Calculated properties

According to HSE06, Ag on Si's site in α-quartz SiO2 (space group P3221) (charge -2, spin 1/2, about C2 symmetry) has a net unpaired spin on all silver atoms combined of 0.59 electrons, a net unpaired spin on all oxygen atoms combined of 0.40 electrons and a net unpaired spin on all silicon atoms combined of 0.01 electrons.
According to r2SCAN, Ni3CdN (space group Pm-3m) has a lattice parameter along the a axis of 3.817 Å. When Ni3CdN (Pm-3m) is measured, a = 3.852 Å (powder).
At the HSE06 ΔSCF on r²SCAN geometries level, an O atom (neighbours Ga at 1.88 Å (which has 5 O), Zn at 1.89 Å (3 O), Zn at 2.11 Å (4 O), In at 2.36 Å (6 O); 2.41 Å from the defect) at an O vacancy holding one H (charge +1; as H on metal; the missing O was bonded to 1 Ga and 3 Zn; nearest metals Zn at 1.7 Å, Zn at 1.9 Å, Zn at 2.1 Å, Ga at 2.7 Å and In at 3.5 Å) in amorphous In-Ga-Zn oxide (In:Ga:Zn = 1:2:1) (remark: not checked against measurements; a learned potential made the glass; without the cell's charged background, about 0.2 eV higher per unit of positive charge) shows a XPS chemical shift ΔEb of the O 1s level relative to its mean in the defect-free film of -0.13 eV.
According to r²SCAN+rVV10, the removal of one surface atom as AgCl(g) on clean Ag(100) surface after uptake of 9.0 Cl atoms/nm² (1.33 nm² surface cell) (remark: not checked against measurements; a rebuilt layer, which a real surface needn't reach; an upper bound) has an energy required for removal at the least strongly held site found, any ligands being taken from the surface of 2.60 eV.
At the PBEsol level, an isolated Cu adatom at an Ru-alloyed A-type step edge on Cu(111) (Ru in alternate edge sites) (remark: the same calculation in r2SCAN+rVV10 missed its lab check on metal adatoms; the added element's arrangement is assumed) shows an adsorption energy at the base of the step, with respect to an isolated atom (negative means binding) of -4.015 eV.
At the HISS level, interstitial H in amorphous In2O3 (remark: a learned potential made the glass; not checked against measurements; some of its traps are shallow in r2SCAN, and may ionise in a larger cell) shows a std. dev. across sites of the relative energy of OH with two neighboring trapped electrons vs. the hydride (charge -1) of 0.57 eV.
According to LAK + Boltzmann transport with a constant relaxation time, YPd2Ga (space group Pnma, No. 62) (structure relaxed with r2SCAN, axes chosen so that a > b > c) (remark: the same calculation in r2SCAN missed its lab check on Hall coefficients for a constant mean free path) has an ordinary low-field Hall coefficient RH for B ∥ a at 295 K (negative for electrons) of 0.702 ×10⁻¹⁰ m³/C, an ordinary RH at 295 K (H ∥ b, low-field limit, negative if electron-like) of 2.27 ×10⁻¹⁰ m³/C, an ordinary part of the weak-field Hall coefficient at 295 K for H//c (RH < 0 if electron-like) of 3.08 ×10⁻¹⁰ m³/C and a direction-averaged ordinary low-field Hall coefficient RH at 295 K (negative for electrons) of 2.02 ×10⁻¹⁰ m³/C.
According to RPBE ΔSCF on r²SCAN+rVV10 geometries, a surface Ir atom (bonded to 9 Ir, and to C of the adsorbate; 1.2 Å below the adsorbate-free surface's top heavy atom) beside the adsorbed product of the step RuCp2 → Ru(C5H5)* + C5H5* on 0.25 ML O(fcc)/Ir(111)-(2×2) (θ = 0.98 nm⁻²) (remark: its lab check passed, but had no case like this; the product may have lower forms) has an Ir 4f7/2 BE (vs. EF, one-point calibration to experiment) of 60.57 eV and an Ir 4f7/2 CLS relative to the substrate component of -0.24 eV.
At the PBEsol on rescaled r²SCAN geometries level, a free-standing (100) slab, 0.22 nm thick, of cobalt monosilicide (CoSi) (space group P2_13, No. 198) (4-atomic-layer slab, Co/Si termination on both sides, each cleaved 0.87 Å above the next Co/Si layer, in-plane current along the less conductive <100> direction at 300 K) (remark: not checked against measurements; the relaxation wasn't fully converged; functionals differ widely on its moments) shows a ballistic Landauer conductance per unit width at μ − EF = -0.2 eV of 2.48 G₀/nm, a ballistic Landauer conductance per unit width at μ − EF = -0.1 eV of 2.31 G₀/nm, a ballistic Landauer conductance per unit width at μ − EF = +0.1 eV of 3.15 G₀/nm and a ballistic Landauer conductance per unit width at μ − EF = +0.2 eV of 2.76 G₀/nm.
At the ωB97M-V//PBE0-D3(BJ) level, the gas-phase reaction InCl3(CO) → InCl3 + CO (remark: this method missed its lab check) shows a bond dissociation energy at 298 K (as an enthalpy) of 31.6 kJ/mol, a Gibbs energy change on reaction at 298 K and 1 bar of -5 kJ/mol, a Gibbs energy change on reaction at 500 K and 1 bar of -32 kJ/mol and a Gibbs energy change on reaction at 700 K and 1 bar of -58 kJ/mol.
According to r²SCAN-D4//ωB97X-D3(BJ), La⁺ production in the gas phase through e⁻ + LaS → La⁺ + S + 2e⁻ (remark: not checked against measurements; an atom's spin-orbit lowering may be too small) has a thermochemical threshold at 0 K of 11.24 eV.
According to HSE06-D3(BJ)//r²SCAN+rVV10, the etch step *Al + *NH2 + HF(g) + NH3(g) → *Al-F + NH3(g) + NH3(g) (HF turning NH2 into NH3, with NH3 as the proton's relay) on AlN(0001) with 75% of the top-layer Al atoms terminated by NH2 and 25% by NH3 (1.00 nm² surface cell) (remark: one edge is a state of the slab's back; the polar slab has an unscreened field) has a computed electronic band gap of the thin slab prior to the step, with surface states included of 3.42 eV, an energy of the highest occupied state of the initial slab, referenced to vacuum of -5.89 eV, a pre-reaction lowest unoccupied energy level of the slab with respect to vacuum of -2.47 eV, a computed electronic gap of the thin product slab (surface states included, no gas-phase products present) of 3.26 eV, a vacuum-aligned highest occupied level of the product slab, free of gaseous products of -6.06 eV and a vacuum-aligned lowest unoccupied level of the product slab, free of gaseous products of -2.80 eV.
According to B2GP-PLYP-D3(BJ)//ωB97X-D3(BJ), the gas-phase dissociative electron attachment e⁻ + AlMe(PH3) → Al(PH3) + CH3⁻ (remark: not checked against measurements) has a thermochemical threshold at 0 K of 2.84 eV.
According to HSE06, H interstitial in amorphous Ga-Zn-O (Ga:Zn = 1:1) (EF − E_CBM = 0, Δμ = 0 with respect to ½H2) (remark: a learned potential made the glass; not checked against measurements; some of its traps are shallow in r2SCAN, and may ionise in a larger cell) has a SD of E_form over sites (charge state -1) of 0.31 eV.
At the r2SCAN level, an O atom (bonded to 2 In and 1 Ga; 2.96 Å from the defect) at an O vacancy holding one H (charge +1; as H on metal; the missing O was bonded to 2 In and 1 Ga; nearest metals Ga at 2.0 Å, In at 2.4 Å, In at 2.7 Å, In at 3.1 Å and In at 3.3 Å) in amorphous indium gallium zinc oxide with an atomic ratio of In:Ga:Zn = 10:1:1 (remark: such values missed their lab check; a learned potential made the glass) shows a ¹⁷O NMR quadrupolar coupling parameter C_Q of 4.85 MHz and an asymmetry parameter η of the electric field gradient tensor of 0.44.
At the PBEsol + Boltzmann transport with a constant mean free path level, Ir6Sn5B2 (space group P-62m) (r2SCAN structure) (remark: the same calculation in r2SCAN missed its lab check) shows an apparent carrier concentration from the magnitude of the mean Hall coefficient at 295 K of 5.69 ×10²² cm⁻³ and a μH/λ at 295 K (mean free path λ in nm) of 0.382 cm² V⁻¹ s⁻¹.
According to HSE06, a Si atom (bonded to 1 H at 1.48 Å and 3 Si at 2.31 to 2.33 Å; bonded to the added H; 5.4 Å into the Si from the interface) at a Si vacancy with added 2 H (charge 0; 4.3 Å into the Si from the interface) in a stack of Si3N4 layer on the (001) surface of silicon (remark: one small model of the interface) has a q_IAO(Si) in the ground state of 0.09 e.
According to DLPNO-CCSD(T)/CBS//B3LYP-D4 plus ωB97M-V/SMD solvation, the aqueous reaction Si(NH2)3(NHSi(OH)3) + H3PO4 → Si(NH2)3(OP(O)(OH)2) + Si(OH)3(NH2) (un-ionized molecules at 1 M in pure water, without explicit solvation) (remark: checked against only a few measurements) has a G(products) − G(reactants) at 25 °C of -73.1 kJ/mol.
According to PBEsol on HSE06 geometries, Nb(i) in silicon-I (charge +2, spin 3/2, about Td symmetry, nucleus: Nb with 10 Si at 2.49 to 2.79 Å, part of the defect and with the most spin) (remark: sensitive to the k-mesh) has a Voronoi spin population of the atom of 0.540 electrons.
According to HSE06, Br substituting for N in free-standing single-layer h-BN (remark: the conduction band edge is a weakly bound state; such values missed their lab check) has a (2+/+) charge transition level below the CBM of 6.01 eV, a (+/0) charge transition level below the CBM of 5.52 eV and a (0/-) charge transition level below the CBM of 0.33 eV.
According to ωB97M-V//ωB97X-D3(BJ), the product complex (PC) for the ligand exchange ZrCl4(g) + Al(CH3)3(g) → Zr(CH3)Cl3(g) + Al(CH3)2Cl(g) (singlet spin state) (remark: not checked against measurements) has an enthalpy minus the summed enthalpies of the isolated reactants, all at 298 K of -80.2 kJ/mol.
At the harmonic transition-state theory on RPBE//rev-vdW-DF2 level, *N2H4 → *NH2NH + *H on NH*-precovered Mo(110), 7.1 NH* nm⁻² (surface cell area 1.12 nm²) (remark: the layer has a lower arrangement that the search missed; the layer rearranges into a higher form than its reference, and a lower one may exist; the search may have missed a lower arrangement of the layer; any barrier to entering the layer is left out) shows a log10 of the reactive uptake coefficient at 300 °C, excluding site blocking by the layer of -8.6.
According to r²SCAN-D4//PBE0-D3(BJ), the gas-phase reaction RuCpEt(CO)2 + NH3 → RuCp(NH2)(CO)2 + C2H6 (remark: not checked against measurements; the barrier from the reactants' complex may be much higher) has a one-step enthalpic barrier at 298 K, measured from the isolated reactants of 210.7 kJ/mol.
At the r²SCAN-D4//ωB97X-D3(BJ) level, the electron-attachment-induced cleavage of vapor-phase CoCl2(AsH3) into neutral CoCl(AsH3) and the atomic chlorine anion (remark: not checked against measurements) shows a thermochemical threshold at 0 K of -0.01 eV.
At the r²SCAN-D4/SMD//B3LYP-D4 with no outer waters and a literature proton hydration energy level, the aqueous equilibrium [Co(NH3)3(H2O)3]³⁺ ⇌ [Co(NH3)3(OH)(H2O)2]²⁺ + H⁺ (remark: the same calculation in ωB97M-V/SMD missed its lab check; the method's mean absolute error on like measurements is 4.0 log units; a species may have a lower form) shows an acid dissociation exponent at 25 °C of -0.8.
According to optB88-vdW on rev-vdW-DF2 geometries, an ordered monolayer of the amine C4H11N (R-NH2 → RNH2*, R = butyl) on clean (-111) surface of monoclinic ZrO2 (remark: not checked against measurements; a small difference, which magnifies errors) has a reaction energy ΔEr per molecule inserted into the monolayer (from 2.25 to 4.51 molecules/nm², negative if downhill) of -1.2 eV.
According to rev-vdW-DF2, CH3CH(CH3)OH adsorbed on Al-terminated γ-TiAl(110) has a d(O_ads–Al_surf), shortest of 2.03 Å, a length of the C–C bond in the adsorbed state of 1.51 Å and an internal C-O bond length of the adsorbate of 1.48 Å.
At the scalar-relativistic ωB97M-V level, an isolated neutral Sr–In atom pair (lowest electronic state found, relative to the separated-atom limit) (remark: not checked against measurements) shows a V(r = 0.3 Å) of 10982.3 eV, a V(r = 0.35 Å) of 7519.8 eV, a V(r = 0.4 Å) of 5259.1 eV, a V(r = 0.45 Å) of 3715.5 eV, a V(r = 0.5 Å) of 2712.4 eV and a V(r = 0.6 Å) of 1560.8 eV.
According to TASK, an O vacancy near the interface of HfO2/SiO2 on Si(110) (1.0 Å into the amorphous SiO2 from interface 2, the first interface of SiO2 with HfO2, at a site bonded to 2 Hf + 1 Si) (remark: one site in one model; shallow levels aren't counted) has a stable charge q for EV ≤ EF ≤ EC of Si of 0.00 e.
At the TASK level, L12 ScPd3 (space group Pm-3m) (remark: not checked against measurements) shows a spin-summed Fermi surface area of 22.9 Å⁻², a Fermi velocity averaged over the Fermi surface of 6.84 ×10⁵ m/s and an electronic density of states at the Fermi energy, N(EF) of 0.481 states/(eV atom).
According to harmonic transition-state theory on rev-vdW-DF2, CNH2* dissociation to NH2* and C* over Si-terminated tetragonal MoSi2 (112) (remark: this method missed its lab check on barriers; the surface itself rearranges) has a log10 of the reverse rate coefficient in s⁻¹ per surface site at 300 °C, for unit coverages of the reacting species of -0.1.
According to r²SCAN+rVV10, a bilayer of α-In2Se3 (fourfold side down) on α-In2Se3 (fourfold side up) with its upper layer shifted 1/6 of the cell's long diagonal from AcBbA AbBcA stacking (at +4% biaxial strain, sites lettered from the bottom, anions in capitals, AcBbA BcCaB is at 1/3) (remark: not checked against measurements) has an energy difference from the AcBbA BcCaB-stacked bilayer of 67.81 meV per unit cell, a distance from the top atomic plane of the lower layer to the bottom atomic plane of the upper layer of 3.380 Å and a ΔV (top vacuum − bottom vacuum) of 1.4 mV.